compound & space group & case & theory & remark & result & lab value \\
\hline
HfTa2C3 & P-3m1, no. 164 & (10-10) face, thickness t = 11.0 Å & PBEsol & - & WF 4.49 eV & - \\
CsGaS2-mC16 & - & (001) face, thickness t = 5.5 Å & PBE & - & average distance from each atom to its closest neighbor 2.557 angstrom; distance between the top and bottom atomic planes of the slab 3.659 angstrom; minimum interatomic distance 2.138 angstrom & - \\
Hf2ZrTaSi8 & C222, no. 21 & - & SevenNet-l3i5 (machine-learned potential) & - & average volume per atom 15.8 A^3/atom & - \\
zinc-blende ZnTe & - & (110) face, thickness t = 13.1 Å & PBE & - & valence band maximum below the vacuum level 5.19 eV & ionisation energy = 5.76 eV ((110) face) \\
Ta2NbGe4Si2 & C222, no. 21 & (001) face, thickness t = 6.7 Å & PBE & - & γ_surf 1.79 J/m2 & - \\
Janus SnSSe & P3m1, no. 156 & two-dimensional crystal, 3-layer slab & PBE+D3(BJ) & - & energy of cleavage 0.36 J/m2 & - \\
2H-WTe2 & - & two-dimensional crystal, 2-layer slab & r2SCAN & - & electron affinity χ 3.63 eV & - \\
InGaZnO4 & R3m, no. 160 & (11-20) face, thickness t = 5.0 Å & r2SCAN & doubtful: the cell's symmetry or starting geometry may have kept it from a lower structure & electron affinity χ 4.38 eV & - \\
Nb2W2Mo & C2/m, no. 12 & (100) face, thickness t = 12.9 Å & SevenNet-l3i5 (machine-learned potential) & - & γ_surf 2.61 J/m2 & - \\
TiHf2C2N & I4mm & neutral C vacancy (next to 5 Hf and 1 Ti), 30-atom cell & r2SCAN & - & DOS within ~0.4 eV of EF 0.242 states/eV per atom & - \\
H4MgCdO4 & C2/m & - & LDA & - & hole effective mass (harmonic mean over directions) 1.154 mₑ & - \\
ordered Sn0.25Si0.25Ge0.5O2 & P-1, no. 2 & - & rigid-ion Morse (force field) & - & vt (polycrystal) 4.907 km/s; ΘD (elastic) 762.0 K & - \\